At the SevenNet-l3i5 (machine-learned potential) level, CuGaO<sub>2</sub> (copper(I) gallium oxide) (R3m, rhombohedral) shows a lowest optical phonon frequency at Γ (imaginary shown as negative) of 66.01 cm^-1. At the LDA level, simple cubic elemental tin shows an average volume per atom of 27.0 Å^3/atom. In experiments on Sn (I41/amd), the volume is 27.06 Å³/atom (298 K, diffraction). At the LDA level, ordered Ta<sub>0.5</sub>Nb<sub>0.5</sub>N (C2/m, monoclinic) shows a density of electronic states g(E) within roughly 0.2 eV on either side of the Fermi level of 0.191 states/eV per atom. At the r²SCAN level, a 2D slab of WS<sub>2</sub> (tungsten(IV) sulfide) shows an E<sub>vac</sub> − E<sub>VBM</sub> of 5.89 eV. According to GGA-PBE, fcc gold has a Poisson's ratio (Hill) of 0.432, a longitudinal sound velocity v<sub>l</sub> (polycrystalline) of 3.030 km/s, a polycrystalline transverse sound velocity of 1.050 km/s and a Debye characteristic temperature from elastic data of 135.1 K. Experimentally, it has a Poisson's ratio of 0.42 (fcc, as drawn), a longitudinal speed of sound of 3.24 km/s (approximate), a transverse speed of sound of 1200 m/s (293 K, hard drawn) and a Debye temperature of 170 K (approximate). According to PBEsol+D3(BJ), SbSeI (Pnma) (remark: doubtful) has a hole effective mass (harmonic mean over directions) of 0.626 m₀. At the PET-OMAD-S (machine-learned potential) level, ReO3-type tungstia (-3% axial strain in the [110] direction) shows a lowest optical phonon frequency at Γ (imaginary shown as negative) of -208.2 cm^-1. At the GGA-PBE level, rock-salt InSe (Fm-3m) shows a density of electronic states g(E) within roughly 0.2 eV on either side of the Fermi level of 0.516 states/eV per atom, a ⟨v<sub>F</sub>⟩ of 8.152 10⁵ m/s, a G<sub>Hill</sub> of 11.84 GPa, a VRH Young's modulus of 32.94 GPa, a single-crystal elastic constant C11 of 62.22 GPa and a single-crystal elastic constant C12 of 44.70 GPa.